Crystal	Symmetry	Case	Method	Remark	Result	expt.
Ga$_{2}$GeTe	P-4m2, tetragonal	-	r2SCAN+rVV10	-	average volume per atom 26.1 A^3/atom	-
Sr$_{6}$LaMn(BO$_{3}$)$_{6}$	P-1, triclinic	-	r2SCAN+U	the magnetic order is undecided	net spin moment 0.12 μ_B/atom	-
Ba3CoO5	P4/ncc	-	hybrid DFT (HSE06)	-	frequency ω of the mode with the highest IR intensity at the HSE06 level 643 1/cm; HSE06 integrated intensity of the strongest infrared band 1335 km/mol per formula unit; total IR intensity per unit volume (HSE06) 37.92 km/mol per Å³; strongest IR line intensity normalized to the sum of all IR intensities, calculated with HSE06 23 %; highest zone-centre vibrational wavenumber from HSE06, excluding the LO shift 734 1/cm	-
MgCrO$_{4}$	Cmcm, orthorhombic	-	Boltzmann equation in r2SCAN	-	coherence fraction κ$_{C}$/(κ$_{P}$ + κ$_{C}$) at 300 K from r2SCAN BTE calculations 3.34 %; κ$_{L}$ anisotropy (max/min) at 300 K from the r²SCAN phonon BTE 1.82; 300 K lattice thermal conductivity (LTC) in the lowest-κ direction from r2SCAN Boltzmann transport calculations 7.33 W/m-K; r2SCAN BTE mode-averaged phonon linewidth normalized by frequency at 300 K 1.51 %; Tr(κ$_{L}$)/3 at 300 K from DFT (r2SCAN) and the Boltzmann transport equation 9.64 W/m-K; mean phonon thermal conductivity κ$_{ph}$ at 300 K and 50 nm grain size calculated with the r2SCAN functional 6.1 W/m-K	-
rock-salt BaO	-	-	r2SCAN, harmonic	-	lowest Γ-point optical phonon frequency (r2SCAN, negative if imaginary) 103 1/cm; largest vibrational wavenumber at the Brillouin-zone centre (r2SCAN, LO shift omitted) 103 1/cm; lowest wavenumber of the cell-doubling phonons calculated with r2SCAN (negative if imaginary) 60 1/cm; largest imaginary phonon frequency (r2SCAN, given as negative, 0 if none) 0 1/cm; max. phonon freq. (r2SCAN) 404 1/cm; average phonon frequency ⟨ω⟩ calculated with r2SCAN 159 1/cm	highest zone-centre phonon 146 cm⁻¹ (infrared TO mode)
NaLiGa$_{2}$Si$_{4}$O$_{12}$	C2, monoclinic	-	DFT (r2SCAN)	-	formation energy from the elements -2.70 eV/atom	-
Ba$_{2}$SrTi$_{2}$O$_{7}$	Fmm2, orthorhombic	-	hybrid DFT (HSE06)	-	computed band-gap energy 3.82 eV	-
FeIrBr$_{6}$	C2, monoclinic	-	r2SCAN+U+rVV10	-	formation energy from the elements -0.52 eV/atom	-
Ti$_{3}$Fe$_{5}$P$_{4}$	Pm, monoclinic	-	DFT (r2SCAN)	-	maximum on-site magnetic moment 2.75 Bohr magnetons; spontaneous magnetization 0.00 T; unsigned degree of spin polarisation at E$_{F}$ 0.00 %; E(lowest non-FM order) − E(FM) -26 meV per magnetic atom	-
MgGa$_{2}$O$_{4}$	P4$_{1}$22, tetragonal	temperature: 300, grain: 50	Boltzmann equation in PET-MAD, on a structure that the potential relaxed and DFT didn't	-	direction-averaged lattice thermal conductivity at 300 K from the phonon BTE with a machine-learning interatomic potential 25.27 W/m-K; maximum directional lattice thermal conductivity κ$_{lat}$ at T = 300 K (BTE with MLIP force constants) 26.24 W/m-K; min. principal κ$_{L}$ (300 K, BTE, MLIP) 24.78 W/m-K; ratio of largest to smallest principal lattice thermal conductivity at 300 K from the phonon Boltzmann equation with a machine-learnt potential 1.06; mean phonon thermal conductivity κ$_{ph}$ at 300 K for isotopically pure material (Boltzmann transport, machine-learned force field) 25.60 W/m-K; MLIP-predicted mean relative line width of the phonon modes at 300 K from the Peierls-Boltzmann equation 0.94 %	MgGa2O4 (spinel, Fd-3m): thermal conductivity 16.26 W/(m K) (single crystal, 298 K)
cuspidine-type Gd$_{4}$Ga$_{2}$O$_{9}$	-	-	hybrid DFT (HSE06)	the magnetic order is undecided	maximum on-site magnetic moment 6.87 Bohr magnetons; spontaneous magnetization 0.00 T; E(lowest non-FM order) − E(FM) -2 meV per magnetic atom	-
BaDyCuTe$_{3}$	Cmcm, orthorhombic	-	hybrid DFT (HSE06)	4f levels left out	computed band-gap energy 1.17 eV	-
Zr$_{5}$Al$_{3}$C	P6$_{3}$/mcm, hexagonal	-	DFT (r2SCAN)	-	average interband ε$_{2}$ from 800 to 2500 nm 31.0; spectrally averaged (700–1350 nm) volume-normalised absorption of a small nanosphere in water 5.0 μm² per μm³; spectrally averaged (400–700 nm) volume-normalised absorption of a small nanosphere in water 16.6 μm² per μm³	-
Pb$_{2}$TeS	R-3m, rhombohedral	-	hybrid DFT (HSE06)	-	computed band-gap energy 1.01 eV	-
Bi6MoO12	R-3	-	DFT (r2SCAN)	-	net spin moment 0.00 μ_B/atom	-
orthorhombic InS	Pnnm, orthorhombic	-	DD-r2SCANH with spin-orbit coupling	-	computed band-gap energy 2.01 eV	band gap 2.07 eV (β, orthorhombic, indirect)